Computed values

- zinc chromium tin sulfide (ZnCrSnS4) (space group Imma): r2SCAN meta-GGA calculated energy band gap 0.00 eV
- Ag2BiZnF8 (space group P2/m): HSE06 hybrid DFT calculated energy band gap 0.45 eV
- MoPt2Ge2Si (space group Pmc2_1): r2SCAN meta-GGA calculated energy band gap 0.00 eV
- lithium iron bromide (Li5FeBr8) (space group Cmmm): HSE06 hybrid DFT calculated energy band gap 2.64 eV
- AuS (space group C2/c): HSE06 hybrid DFT calculated energy band gap 0.00 eV
- C16H17BrClNO2 (space group P-1): HSE06 hybrid DFT calculated energy band gap 5.27 eV
- nickel gold gallium telluride (NiAuGa2Te4) (space group I-4): HSE06 hybrid DFT calculated energy band gap 0.79 eV
- rhodium tin telluride (Rh3SnTe5) (space group P2/m): r2SCAN meta-GGA calculated energy band gap 0.00 eV
- calcium zinc oxide (Ca2ZnO3) (space group Immm): r2SCAN meta-GGA calculated energy band gap 3.46 eV
- Y2MnO2Se2 (space group Cmc21): HSE06 hybrid DFT calculated energy band gap 2.66 eV
- Cs-K-Na-Sn compound Cs2KNaSn4 (space group Cmcm): r2SCAN meta-GGA calculated energy band gap 1.11 eV
- rubidium lithium beryllium fluoride (RbLi2Be2F7) (space group P2_1/c): HSE06 hybrid DFT calculated energy band gap 9.71 eV
- InSb4F13 (space group I-4): r2SCAN meta-GGA calculated energy band gap 4.26 eV
- KZnSF (space group P6_3mc): HSE06 hybrid DFT calculated energy band gap 3.88 eV
- sodium thulium scandium telluride (Na3Tm2ScTe6) (space group C2/m): HSE06 hybrid DFT (remark: 4f levels left out) calculated energy band gap 1.67 eV
- TlTaSe3 (space group Pnma): HSE06 hybrid DFT calculated energy band gap 0.63 eV
- indium neptunium chloride (InNp2Cl8) (space group C2/m): HSE06 hybrid DFT calculated energy band gap 0.17 eV
- sodium strontium ruthenium oxide (NaSr3RuO6) (space group R-3c): r2SCAN meta-GGA calculated energy band gap 1.63 eV
- AgPu(SO4)2 (space group C2/m): HSE06 hybrid DFT calculated energy band gap 3.72 eV
- cadmium mercury tetrathiocyanate (space group I-4): HSE06 hybrid DFT calculated energy band gap 3.60 eV [measured: band gap = 3.27 eV]
- Mg-Pt-Zn compound Mg2Pt4Zn3 (space group C2/m): r2SCAN meta-GGA calculated energy band gap 0.00 eV
- Rh-Cu-Au compound RhCu5Au4 (space group P4/mmm): HSE06 hybrid DFT calculated energy band gap 0.00 eV
- Ba2GaTeSe5 (space group Cmc2_1): HSE06 hybrid DFT calculated energy band gap 0.00 eV
- C14H12N2O4S (space group P2_1): HSE06 hybrid DFT calculated energy band gap 3.17 eV
- thallium chromium tantalum selenide (Tl2Cr2TaSe6) (space group C2/m): r2SCAN+rVV10 calculated energy band gap 0.00 eV
- TlPuTeO6 (space group C2/m): r2SCAN meta-GGA calculated energy band gap 0.72 eV
- SrCeTcN4 (space group P21/m): HSE06 hybrid DFT calculated energy band gap 1.77 eV
- SrBiBS4 (space group C2/m): HSE06 hybrid DFT calculated energy band gap 2.38 eV
- Sr2ZnBr6 (space group P21/c): HSE06 hybrid DFT calculated energy band gap 4.88 eV
- sodium yttrium molybdenum oxide (Na5YMo4O16) (space group I4_1/a): HSE06 hybrid DFT calculated energy band gap 5.38 eV
- C5H5CoN7O2 (space group P21/c): HSE06 hybrid DFT calculated energy band gap 3.32 eV
- Ba5Ho8Zn4O21 (space group I4/m): HSE06 hybrid DFT (remark: 4f levels left out) calculated energy band gap 4.90 eV